compound	symmetry	case	theory	result	measured
antifluorite Na2Se	#225	external pressure of 2 GPa	GW (G0W0 from PBE)	computed band gap Eg 3.90 eV	-
GeSiC2	R3m	-	DFT-PBEsol	mean atomic volume 11.5 Å³/atom	-
half-Heusler TaFeSb	-	-	PET-OMAD-S (machine-learned potential)	polycrystalline P-wave velocity 4.747 km/s; shear sound speed (polycrystalline) 2.559 km/s; Debye temperature ΘD from the average sound velocity 330.6 K	-
wurtzite BN	-	-	DFT-PBEsol	bulk elastic modulus 385 GPa	bulk modulus = 375 GPa (synchrotron powder diffraction in a diamond anvil cell to 66 GPa)
gamma-TiAl	P4/mmm	+1.5% biaxial strain in the (001) plane	DFT-PBE	computed band gap Eg 0.00 eV	unstrained TiAl (phase not stated): band gap = 0 eV (metallic, no gap)
CaRh2Si2	#139	-	PET-OMAD-S (machine-learned potential)	mean atomic volume 16.3 Å³/atom	-
InAlN2	Pmc21	-	DFT-PBE	CBM effective mass 0.19 m₀	-
ScInAl2N4	#99	-	WC	computed band gap Eg 0.53 eV	-